compound; symmetry; case; theory; remark; result; experiment
Bi4Sn2CdBe; I-4, #82; -; r²SCAN+rVV10+SOC; -; E_f 0.15 eV per atom; -
InNaLi2Cl6; R3, #146; same cell size and shape as Li2AgInCl6; PBEsol; -; theoretical E_g (direct) 3.725 eV; -
ZnCs2SiTe4; I-42m, #121; -; HLE17; -; hole eff. mass (directional harmonic avg.) 0.842 mₑ; -
SnCoAu2S4; I-42m, #121; -; PET-OMat-S (machine-learned potential); without LO-TO splitting; maximum zone-center phonon frequency (no LO-TO splitting) 289 cm^-1; -
Zn4BeS4Se; R3m, #160; -; PBEsol; -; min. optical phonon freq. at Γ (imag. as negative) 44.89 cm^-1; -
Cu4Ca2Se3S; Cm, #8; -; r²SCAN+rVV10; -; E_f -1.02 eV per atom; -
Ge4S5O3; P1, #1; -; r²SCAN+rVV10; -; average electron effective mass 0.69 mₑ; -
Zn7HgS6Te2; P3m1, #156; -; r2SCAN; doubtful; c-axis κ_lat at 300 K 1.667 W/(m K); -
Zn4Mg4S5Se3; P3m1, #156; -; PET-MAD-S 1.6 (machine-learned potential); -; "min. optical phonon freq. at Γ (imag. as negative) 25.83 cm^-1; average lattice thermal conductivity at 300 K 10.06 W/(m K); κ_L perpendicular to c at 300 K 11.90 W/(m K); c-axis κ_lat at 300 K 6.381 W/(m K); Tr(κ_L)/3 at 300 K with zero isotopic mass variance 10.54 W/(m K)"; -
BiInTe2; R-3m, #166; -; PET-MAD-S 1.6 (machine-learned potential); -; "elastic tensor component C44 27.88 GPa; ν_H 0.280; speed of sound (longitudinal, polycrystalline) 2.750 km/s; aggregate shear-wave velocity V_S 1.520 km/s; Debye temperature from elastic wave velocities 155.5 K"; -
CdInGaSiO6; R3; -; WC; -; E_f -1.88 eV per atom; -
powellite (MoCaO4); -; -; r2SCAN; -; theoretical E_gap 3.77 eV; band gap = 3.87 eV (powder, optical band gap)
GaZn2Cd; P4/mmm, #123; -; HISS; -; cell volume per atom 18.0 Å3/atom; -
Sn4AuCo; P4/mmm, #123; -; PBEsol; -; "density of states within about 0.2 eV of the Fermi energy 0.497 states/eV per atom; arithmetic mean of the Voigt and Reuss shear moduli 24.44 GPa; Young's modulus (Voigt–Reuss–Hill average) 67.18 GPa; elastic tensor component C11 120.7 GPa; elastic tensor component C12 74.27 GPa; elastic tensor component C13 70.57 GPa"; -
SnCa8GeP2; I4/mmm, #139; -; HSEsol; -; min. optical phonon freq. at Γ (imag. as negative) 77.70 cm^-1; -
Tl2Cu6Se3S; Cm; -; PBEsol; doubtful: the cell and its end members may not have kept one structure; enthalpy of mixing ΔH_mix from the C2/m end members TlCu3Se2 and TlCu3S2 5.406 meV/atom; -
Sc2GeSi2; P4/mbm, #127; -; LDA; -; cell volume per atom 16.9 Å3/atom; -
PdS2Cl6; P-1, #2; pressurized to 3 GPa; HSE06+D3; -; theoretical E_g (direct) 2.878 eV; -
Ga3AlP2Sb2; R3m; +1.2% uniaxial strain along [11-20]; PET-OMAD-S (machine-learned potential); -; "ΔE vs. the undeformed cell 0.835 meV/atom; uniaxial stress (tension positive) 0.916 GPa"; -
ordered Hf0.25Zr0.75Cl2; R3m, #160; -; r²SCAN+D3(BJ); without LO-TO splitting; maximum zone-center phonon frequency (no LO-TO splitting) 340 cm^-1; -
Nb5ZrN6; P-6m2, #187; -; PBEsol; -; density of states within about 0.4 eV of the Fermi energy 0.252 states/eV per atom; -
GaPd3Ca2; R-3m, #166; -; HSE06; -; "elastic tensor component C33 170.1 GPa; elastic tensor component C44 22.16 GPa; ν_H 0.322; speed of sound (longitudinal, polycrystalline) 4.437 km/s; aggregate shear-wave velocity V_S 2.276 km/s; Debye temperature from elastic wave velocities 284.2 K"; -
NiTi2; I4/mmm, #139; -; SCAN; -; theoretical E_gap 0.00 eV; -
Ca3PtO4; I4/mmm; -; SOGGA11; without LO-TO splitting; maximum zone-center phonon frequency (no LO-TO splitting) 703 cm^-1; -